First-principles data

CaS₂C₂O₆Br₆ (space group R-3) | SOGGA | mean electron effective mass: 1.11 m_e
CaRuO₄ (space group I4₁/a) | MS1 (remark: not the ground state) | largest spin moment on one atom: 1.072 μB
Ce2AgAuSi2 (space group P3m1) | MACE-MPA-0 (machine-learned potential) | lowest optical phonon at the zone centre (negative if imaginary): 24.61 cm⁻¹
La2AlInO6 (space group R-3) | r²SCAN | density: 6.876 g/cm³ | mean distance to the nearest neighbour: 2.033 Å | lattice constant a: 5.649 Å | lattice constant c: 13.52 Å | mean distance from the In site to its 6 nearest neighbours: 2.145 Å
Mg₂Fe₂Ge₂N (space group C2/m), (010) plane strained biaxially by +0.5% | PET-MAD-S 1.6 (machine-learned potential) | volume: 14 Å³/atom
Ir₂RhTe₈ (space group P-1) | rSCAN (remark: doubtful: it includes the strain energy of another functional's geometry) | formation energy: -0.3 eV/atom
Mg₄As₂N (space group I4/mmm) | TM | density of states within about 0.2 eV of the Fermi level: 0.492 states/eV per atom
TaMoPt₈ (space group Cmmm) | EAM (force field) | shear modulus (Hill average): 41.40 GPa | Young's modulus (Hill average): 116.9 GPa | Poisson's ratio (Hill average): 0.412 | longitudinal speed of sound in a polycrystal: 3.740 km/s | transverse speed of sound in a polycrystal: 1.446 km/s | elastic Debye temperature: 196.2 K
Ta₂CN (space group P-3m1) | LDA | density of states within about 0.4 eV of the Fermi level: 0.349 states/eV per atom
V₂ZrCo₃ (space group P4/mmm) | LDA (remark: without LO-TO splitting) | highest zone-center phonon frequency: 280 cm-1
PbZn₃SeTe₃ (space group Amm2) | r²SCAN | density: 5.869 g/cm³ | mean distance to the nearest neighbour: 2.622 Å | lattice constant a: 4.253 Å | lattice constant b: 10.60 Å | lattice constant c: 10.86 Å | mean distance from the Pb site to its 4 nearest neighbours: 3.128 Å
C₂₆H₁₈Se₂ (space group P-1) | HSE06+D3 | calculated smallest direct gap: 2.729 eV
NiPtSi₂ (space group Pmc2₁), cell parameters taken from IrPtSi₂ | SevenNet-l3i5 (machine-learned potential) | shear modulus (Hill average): 37.62 GPa | Young's modulus (Hill average): 101.7 GPa | Poisson's ratio (Hill average): 0.351 | longitudinal speed of sound in a polycrystal: 4.372 km/s | transverse speed of sound in a polycrystal: 2.094 km/s | elastic Debye temperature: 284.3 K
Zr2PtNiSi4 (space group Pm), +3% biaxial strain in the (100) plane, other dimensions held | r²SCAN | density of states within about 0.2 eV of the Fermi level: 0.503 states/eV per atom | energy relative to the unstrained cell: 26.16 meV/atom | mean in-plane stress, positive in tension: 8.291 GPa
PdGeTe₃ (space group C2/m) | LDA | reflectance at 589 nm: 46.63 % | refractive index at 589 nm: 3.166 | extinction coefficient at 589 nm: 2.525 | refractive index at 193 nm: 1.368 | extinction coefficient at 193 nm: 1.990
BaSrIn₂P₂ (space group P-3m1) | GGA-PBEsol | volume: 28 Å³/atom
CI₄ (space group Fdd2) | HSE06+D3 | calculated smallest direct gap: 2.492 eV | hole mass (harmonic mean over directions): 1.836 m_e
Nb₂C₃ (space group Cmcm) | r²SCAN | formation energy: 0.3 eV/atom
TiHf2TaSi4 (space group Pmmm) | optB88-vdW | density of states within about 0.2 eV of the Fermi level: 0.515 states/eV per atom
KAuCl₄ (space group C2/c) | LDA | calculated band gap: 1.7 eV
Ni3Sb (space group P63/mmc), at 10 GPa | LAK | calculated band gap: 0.0 eV
La4Pb3 (space group R-3) | GGA-PBEsol | volume: 33 Å³/atom; vs experiment: La4Pb3 (I-43d): volume = 33.81 Å³/atom (diffraction)
ScSCl (space group Pmmn) | HSE06+D3 | calculated smallest direct gap: 3.171 eV | shear modulus (Hill average): 18.91 GPa | Young's modulus (Hill average): 45.94 GPa | Poisson's ratio (Hill average): 0.215
C₆H₁₆CoN₁₀O₈ (space group P-1), (001) plane strained biaxially by +1.2% | r²SCAN0 | net magnetic moment: 0.1 μB/atom